HSE06+D3(BJ) predicts that VTiSe3Te (Cm) has a maximum local spin moment of 1.702 μB.

TASK gives rhombohedral Ag3AsS3Te (R3m, no. 160) an electron band mass of 1.25 m₀.

r²SCAN+SOC gives monoclinic Ba3Ge3Pb2SbSr3 (C2, no. 5) an average DOS within approximately ±0.4 eV of the Fermi level of 0.493 states/eV per atom.

r2SCAN predicts that monoclinic ClI5K2Na4 (C2/m, no. 12) (same cell size and shape as Na4Ag2I5Cl) has a calculated energy band gap of 4.5 eV.

RPA@r²SCAN gives hexagonal PW (P6_3/mmc, no. 194) a total energy with respect to the Pnma structure of 743.6 meV per atom.

Experiment gives CFe3 (Pnma) a volume of 9.70 Å³/atom (300 K, diffraction). r2SCAN predicts that rhombohedral CFe3 (R-3c, no. 167) has an atomic volume of 10 Å³ per atom.

HSE06 gives CaMg2S3 (C2/c) a density ρ of 2.635 g/cm³, an average nearest-neighbor distance of 2.607 Å, a unit-cell edge length a of 6.566 Å, a lattice parameter b of 11.45 Å, a c of 6.555 Å and a β (conventional cell) of 109.0 deg.

MACE-MPA-0 (machine-learned potential) predicts that Nb5Fe4Au (P4/mmm) has a shear modulus (VRH average) of 34.24 GPa, an aggregate Young's modulus Y (VRH) of 96.44 GPa, an elastic constant C11 of 203.0 GPa, an elastic constant C12 of 154.3 GPa, an elastic constant C13 of 152.5 GPa and an elastic constant C33 of 264.7 GPa.

r2SCAN predicts that orthorhombic Co4Fe4NiPt (Amm2, no. 38) has an average DOS within approximately ±0.2 eV of the Fermi level of 0.734 states/eV per atom, a near-E_F spin polarization of -66.16 % and a maximum local spin moment of 2.976 μB.

PBEsol predicts that monoclinic FeMnNi2Pt2 (P2, no. 3) has a total magnetic moment per atom of 0.0 μB/atom.

PBEsol predicts that monoclinic CrI3Rb (C2/m, no. 12) has a total magnetic moment per atom of 0.8 μB/atom.

r2SCAN predicts that orthorhombic LaPdSn2 (Cmcm, no. 63) has a unit-cell edge length a of 4.563 Å, a lattice parameter b of 19.21 Å, a c of 4.633 Å, a density ρ of 7.895 g/cm³ and an average nearest-neighbor distance of 2.843 Å.

HSE06+D3 gives C2H7N3S2 (P-1) a calculated energy band gap of 2.6 eV.

HSE06 predicts that Mg2Pb3S3Se2 (Imm2) has a longest Se–X distance (X = first-shell neighbor) of 2.987 Å.

r2SCAN predicts that KCuH3 (I4/mmm) (on the lattice of KAuH3) has a B_0 of 7 GPa.

evGW0@r²SCAN predicts that In2TeSe (Fmmm) has a calculated energy band gap of 0.6 eV.